Task: estimate the vdW-DF-cx result for CsYHgSe3 (space group Cmcm).
Answer: a-axis length 4.216 angstrom, unit-cell parameter b 15.814 angstrom and length of lattice vector c 10.961 angstrom
Experiment gives CsYHgSe3 (Cmcm) a = 4.223, b = 15.839, c = 10.997 Å (153 K, diffraction, on the paper's own axes).